compound  symmetry  case  functional  remark  result  experiment
GaBAsSb  Pmm2  lattice parameters set to InBAsSb values  r2SCAN  -  mean distance to the nearest neighbour 2.311 Å; mean distance from the Ga site to its 4 nearest neighbours 2.748 Å  -
Ge3Si7  R3m  +0.8% biaxial strain in the (010) plane  PBEsol  doubtful: the gap is so narrow that the bands may be inverted  hole mass (harmonic mean over directions) 0.152 m_e  -
InGa₂Sb₂As  Imm2  -  PET-MAD-S 1.6 (machine-learned potential)  -  volume 28.7 Å³/atom  -
SbF₃  Pm3̄m  -  PBE  without LO-TO splitting  highest zone-center phonon frequency 131 cm-1  -
Ga3O4Cl  P4/mmm  -  MACE-MPA-0 (machine-learned potential)  -  volume 12.2 Å³/atom  -
3R-NbS₂  -  -  PBE+D3(BJ)  -  lattice constant a 3.300 Å; lattice constant c 17.66 Å; density 4.697 g/cm³; mean distance to the nearest neighbour 2.465 Å  a = 3.33, c = 17.891 Å (rhombohedral), density 4.4 g/cm³ (rhombohedral, 298 K)
PbSnC2  P-4m2  -  PBEsol  doubtful  shear modulus (Hill average) 72.01 GPa; Young's modulus (Hill average) 179.2 GPa; elastic constant C11 228.8 GPa; elastic constant C12 38.28 GPa; elastic constant C13 84.84 GPa; elastic constant C33 179.3 GPa  -
Hg₂SeTe  P3m1  -  RPBE  -  formation energy -0.04 eV/atom  -
hexagonal GeO₂  -  -  PBEsol  -  lowest optical phonon at the zone centre (negative if imaginary) 118.3 cm⁻¹; mean electronic relative permittivity 3.176; long-wavelength refractive index (mean over directions) 1.782  refractive index 1.708 (crystalline, 4-coordinated Ge, at 589 nm, mean over crystal directions if anisotropic); GeO2 (P42/mnm): electronic permittivity 4.4 (along c)
CuAu-ordered InGaP₂  P4̄m2  -  PBEsol  -  lattice constant a 3.988 Å; lattice constant c 5.690 Å; density 4.522 g/cm³; mean distance to the nearest neighbour 2.417 Å  -
AuCdSb  F-43m  +2.4% uniaxial strain along [001]  PET-OMat-S (machine-learned potential)  -  energy relative to the unstrained cell 0.523 meV/atom; uniaxial stress, positive in tension 0.263 GPa  -
LuGa₂AlS₆  R3  -  PBE  -  mean electron effective mass 0.39 m_e  -
LiScZn₄Ge₄  P4mm  lattice parameters set to LiLaZn₄Ge₄ values  PBE  -  density of states within about 0.2 eV of the Fermi level 0.278 states/eV per atom  -
anatase HfO₂  -  -  SevenNet-l3i5 (machine-learned potential)  -  volume 14.2 Å³/atom  HfO2 (P21/c): volume 11.53 Å³/atom (diffraction)
PbCdSTe  P4/mmm  at a pressure of 1 GPa  revPBE  -  theoretical band gap 0.00 eV  -
S  C2/m  at a pressure of 4.5 GPa  PW91  -  mean Fermi velocity 6.101 10⁵ m/s  -
RuFeAl₂  P4/mmm  -  SevenNet-0 (machine-learned potential)  without LO-TO splitting  highest zone-center phonon frequency 328 cm-1  -
Cd₄SSeTe₂  P3m1  uniaxial strain ε = -2% along [0001]  MACE-MPA-0 (machine-learned potential)  -  volume 32.2 Å³/atom  -
Nb7Ni6  R-3m  +3% biaxial strain in the (0001) plane, other dimensions held  CHGNet 0.3.0 (machine-learned potential)  -  energy relative to the unstrained cell 31.14 meV/atom; mean in-plane stress, positive in tension 10.41 GPa  -
InGa₄AlN₆  Cm  -  SevenNet-l3i5 (machine-learned potential)  -  elastic Debye temperature 558.6 K  -
WVSe₄  P6̄m2  lattice parameters set to WMoSe₄ values  PBE+D3(BJ)  -  mean distance to the nearest neighbour 2.508 Å; mean distance from the V site to its 6 nearest neighbours 2.481 Å  -
Pb₂CaWO₆  Fm3̄m  -  PET-OMat-S (machine-learned potential)  without LO-TO splitting  highest zone-center phonon frequency 826 cm-1  -
NbTaGe₂  P4/mmm  -  LDA  without LO-TO splitting  highest zone-center phonon frequency 276 cm-1  -
Mo₃CrS₄Se₄  P3m1  -  r²SCAN+rVV10  doubtful: it includes the strain energy of another functional's geometry  formation energy -0.80 eV/atom  -
PbHfNP  -  two-dimensional crystal, biaxially strained in plane by -1.5%  PBE  doubtful  work function 4.78 eV  -
wurtzite-derived ZnSiN₂  -  [010]–[001] shear strain: +2.25%  PBE  -  theoretical smallest direct gap 3.480 eV  -
Ga₂Cu  P4/mmm  lattice parameters set to Al₂Cu values  PBE  -  lowest optical phonon at the zone centre (negative if imaginary) 37.17 cm⁻¹  -
nickeline (NiAs)  P6₃/mmc  -  PBEsol  -  volume 13.9 Å³/atom  volume 14.07 Å³/atom (diffraction)
Ta₂Nb₄AsP₅  Cm  uniaxial strain ε = -1% along [010]  r2SCAN  -  theoretical band gap 0.00 eV  -
A15 Ta₃Sn  -  -  PBE  -  formation energy 0.01 eV/atom  -
B2 TiPt  -  -  PBEsol  -  density 13.03 g/cm³; mean distance to the nearest neighbour 2.719 Å; lattice constant a 3.140 Å; mean distance from the Pt site to its 8 nearest neighbours 2.719 Å  a = 3.192 Å (B2)
GeSi3  P21/m  at 1.5 GPa  Tersoff (force field)  without LO-TO splitting  highest zone-center phonon frequency 539 cm-1  Si0.75Ge0.25 (diamond-type random alloy, Fd-3m): highest zone-centre phonon 502 cm⁻¹ (film, 300 K, Raman scattering)